DFT results

1. CsMgAgO2 (Cmme): r2SCAN+D3(BJ) (remark: without LO-TO splitting) highest Γ-point phonon frequency 564 cm^-1
2. Ti2Pt2S6TeSe (Cm), on the lattice of Sn2Pt2S6TeSe: r2SCAN+D3(BJ) (remark: without LO-TO splitting) highest Γ-point phonon frequency 405 cm^-1
3. SbSeO (I4/mmm), keeping the BiSeO lattice: HSE (remark: without LO-TO splitting) highest Γ-point phonon frequency 371 cm^-1
4. TaWTi (Amm2): SevenNet-0 (machine-learned potential) (remark: without LO-TO splitting) highest Γ-point phonon frequency 238 cm^-1
5. Nb6Cr (C2/m), -1% uniaxial strain along [100]: SevenNet-l3i5 (machine-learned potential) (remark: without LO-TO splitting) highest Γ-point phonon frequency 223 cm^-1
6. Rb2AuCl (R-3m): r²SCAN (remark: without LO-TO splitting) highest Γ-point phonon frequency 120 cm^-1
7. Ga4PBi2Sb (R3m): r²SCAN (remark: without LO-TO splitting) highest Γ-point phonon frequency 333 cm^-1
8. InS (indium(II) sulfide) (Pnnm): r²SCAN (remark: without LO-TO splitting) highest Γ-point phonon frequency 338 cm^-1 [experiment: highest zone-centre phonon 317.6 cm⁻¹ (single crystal, 300 K, Raman scattering)]
9. Al4GeHfO10 (Amm2), at a pressure of 2.5 GPa: r²SCAN (remark: without LO-TO splitting) highest Γ-point phonon frequency 908 cm^-1
10. CsCdSb (P63/mmc): PBEsol+D3(BJ) (remark: without LO-TO splitting) highest Γ-point phonon frequency 182 cm^-1
11. InGa2Al3Sb6 (P3m1): r²SCAN (remark: without LO-TO splitting) highest Γ-point phonon frequency 327 cm^-1
12. Ti3Mo2Al (P4/mmm): HSE (remark: without LO-TO splitting) highest Γ-point phonon frequency 324 cm^-1
13. BaSrAg2S2Se (Cm), at a pressure of 3 GPa: GGA-PBEsol (remark: without LO-TO splitting) highest Γ-point phonon frequency 285 cm^-1
14. Hg2Zn4SeTe5 (P3m1): r²SCAN (remark: without LO-TO splitting) highest Γ-point phonon frequency 217 cm^-1
15. AlSn3C3N (Pm): SevenNet-0 (machine-learned potential) (remark: without LO-TO splitting) highest Γ-point phonon frequency 730 cm^-1
16. CaAuCuGe2 (I-4m2): GGA-PBEsol (remark: without LO-TO splitting) highest Γ-point phonon frequency 247 cm^-1
17. K2TeBr4I2 (I4/m): SOGGA11 (remark: without LO-TO splitting) highest Γ-point phonon frequency 188 cm^-1
18. Ba2Mg (I4/mmm): HSE (remark: without LO-TO splitting) highest Γ-point phonon frequency 152 cm^-1
19. HfZrSn (I4mm): PET-OMat-S (machine-learned potential) (remark: without LO-TO splitting) highest Γ-point phonon frequency 186 cm^-1
20. HgZn3Se2Te2 (R3m): MACE-MPA-0 (machine-learned potential) (remark: without LO-TO splitting) highest Γ-point phonon frequency 203 cm^-1
21. Pd8Te (I4/mmm), +2% uniaxial strain along [001], other dimensions held: r²SCAN (remark: without LO-TO splitting) highest Γ-point phonon frequency 177 cm^-1
22. In2AlP2As (Cm), at a pressure of 0.5 GPa: GGA-PBEsol (remark: without LO-TO splitting) highest Γ-point phonon frequency 407 cm^-1
23. GdSnN (P4/nmm), at a pressure of 0.5 GPa: HSEsol (remark: without LO-TO splitting) highest Γ-point phonon frequency 542 cm^-1
24. Nb2Pt3 (I4/mmm): PET-OMat-S (machine-learned potential) (remark: without LO-TO splitting) highest Γ-point phonon frequency 212 cm^-1
25. Ti3Au (P4/mmm), (001) biaxial strain, ε = -1%: HSE (remark: without LO-TO splitting) highest Γ-point phonon frequency 266 cm^-1
26. BiSO (I4/mmm): PET-OMAD-S (machine-learned potential) (remark: without LO-TO splitting) highest Γ-point phonon frequency 514 cm^-1
27. cubic antiperovskite Sr3GeO (Pm-3m), keeping the Sr3SnO lattice: SevenNet-l3i5 (machine-learned potential) (remark: without LO-TO splitting) highest Γ-point phonon frequency 239 cm^-1
28. CuPN2 (I-42d), (110) biaxial strain, ε = -0.8%: GGA-PBEsol (remark: without LO-TO splitting) highest Γ-point phonon frequency 988 cm^-1
29. Sr2NbO4 (I4/mmm), keeping the Ba2NbO4 lattice: r²SCAN (remark: without LO-TO splitting) highest Γ-point phonon frequency 523 cm^-1
30. Pt4ZnGa3Ge4 (P-43m): GGA-PBEsol (remark: without LO-TO splitting) highest Γ-point phonon frequency 201 cm^-1
31. PdAgO2 (Pmmm), (001) plane strained biaxially by +2%, remaining dimensions unchanged: MACE-MPA-0 (machine-learned potential) (remark: without LO-TO splitting) highest Γ-point phonon frequency 441 cm^-1
32. La3In2 (Immm), (010) biaxial strain, ε = -2.4%: GGA-PBEsol (remark: without LO-TO splitting) highest Γ-point phonon frequency 159 cm^-1